Ni1 Ru4 (space group I4/m, no. 87) by DFT-PBEsol -> ρ_calc 11.93 g/cm^3, ⟨dNN⟩ 2.432 Å, unit-cell parameter a 6.781 Å, unit-cell edge length c 2.802 Å, average nearest-neighbor distance at the 8-coordinate Ru site 2.604 Å
Fe1 Ni1 O6 Ti2 (space group R3, no. 146) by PBEsol+DMFT -> maximum PM-phase persistent d-shell moment 3.805 μ_B, max. d-shell μ_inst 3.834 μ_B
Gd2 Mo2 O7 (space group C2/m, no. 12) by DFT-PBEsol -> formation enthalpy -2.6 eV/atom
Ca2HfS4 (space group Pbam) by DFT-PBEsol -> formation enthalpy -1.9 eV/atom
PtTiGeSi (space group P4mm) by DFT (LDA) -> mean density of states in a window of roughly ±0.2 eV centred on EF 0.704 states/eV per atom, mean Fermi speed 4.039 10⁵ m/s
Hg1 Mg5 S4 Se2 (space group P3m1, no. 156) by DFT (LDA) -> directionally averaged hole effective mass (harmonic mean) 0.447 mₑ
CoB (cobalt monoboride) (space group I4_1/amd, no. 141) by hybrid DFT (HSE06) -> mean density of states in a window of roughly ±0.2 eV centred on EF 0.268 states/eV per atom
Ba1 Ir1 La2 (space group R-3m, no. 166), -1% biaxial strain in the (0001) plane by DFT-PBEsol -> mean density of states in a window of roughly ±0.2 eV centred on EF 0.920 states/eV per atom, mean Fermi speed 2.984 10⁵ m/s, strain energy 1.402 meV atom⁻¹, mean in-plane stress (negative in compression) -0.627 GPa
CuAlSe2 (copper aluminium diselenide) (space group P4_2/m, no. 84) by PBEsol+D3 -> directionally averaged hole effective mass (harmonic mean) 0.895 mₑ
HfSiO4 (hafnium orthosilicate) (space group I4_1/amd, no. 141) by r²SCAN-L -> theoretical energy gap 5.6 eV; vs expt.: HfSiO4 (amorphous): band gap = 6.0 eV
Cd1 P1 S1 Sc1 (space group R3m, no. 160) by DFT-PBEsol -> theoretical minimum vertical band gap 2.051 eV
Ba2 Bi2 F2 Ir1 Rh1 (space group P-4m2, no. 115) by PET-MAD-S 1.6 (machine-learned potential) -> second-order elastic constant C44 33.06 GPa, Poisson's ratio from the Hill-averaged bulk and shear moduli 0.319, longitudinal wave velocity of the polycrystalline aggregate 3.028 km s⁻¹, transverse acoustic velocity vT in polycrystalline form 1.561 km s⁻¹, Debye temperature ΘD from the average sound velocity 182.1 K
Fe1 La2 O6 Sc1 (space group P-6m2, no. 187) by HSEsol -> theoretical energy gap 2.1 eV
Tl2SiSTe2 (space group I4mm) by DFT-PBEsol -> ρ_calc 6.662 g/cm^3, ⟨dNN⟩ 2.689 Å, unit-cell parameter a 4.076 Å, unit-cell edge length c 21.73 Å, mean distance between the Tl site and its first-shell neighbors 3.105 Å
MoO3 (molybdenum(VI) oxide) (space group Cmcm, no. 63), +2% uniaxial strain along [100], other dimensions held by DFT (r2SCAN) -> theoretical minimum vertical band gap 1.138 eV; vs expt.: MoO3 (orthorhombic alpha-MoO3, Pnma): smallest direct gap = 3.2 eV (nanostructure, diffuse reflectance spectroscopy)
AgTi4 (space group R-3m) by DFT-PBEsol -> second-order elastic constant C33 214.1 GPa, second-order elastic constant C44 32.02 GPa, Poisson's ratio from the Hill-averaged bulk and shear moduli 0.380, longitudinal wave velocity of the polycrystalline aggregate 5.101 km s⁻¹, transverse acoustic velocity vT in polycrystalline form 2.244 km s⁻¹, Debye temperature ΘD from the average sound velocity 295.2 K
As3 Hf1 Ni4 P1 Ti1 Zr1 (space group Pm, no. 6) by r²SCAN-L -> theoretical energy gap 0.0 eV
Ni2In-type barium fluoride, at 16 GPa by hybrid DFT (HSE06) -> me* 0.52 mₑ
Hf2TiMoN2 (space group Amm2) by hybrid DFT (HSE06) -> volume 14 Å³ per atom
Co1 Cu3 Pt4 (space group I4/mmm, no. 139) by PET-OMat-S (machine-learned potential) -> volume 14 Å³ per atom
K1 Te2 Ti1 (space group R3m, no. 160) by hybrid DFT (HSE06) -> magnetic moment per atom 0.2 μ_B/atom
Nb1 O5 V1 (space group P4/nmm, no. 129), +1.5% uniaxial strain along [100] by PET-OMAD-S+D3(BJ) (machine-learned potential) -> strain energy 1.101 meV atom⁻¹, uniaxial stress (+ tensile, − compressive) 1.837 GPa
CuCrO4 (copper chromate) (space group Cmcm, no. 63), +0.8% uniaxial strain along [100] by hybrid DFT (HSE06) -> largest atomic spin magnetic moment 0.779 μ_B
Al4 In1 N1 P4 (space group Imm2, no. 44) by SOGGA11 -> volume 19 Å³ per atom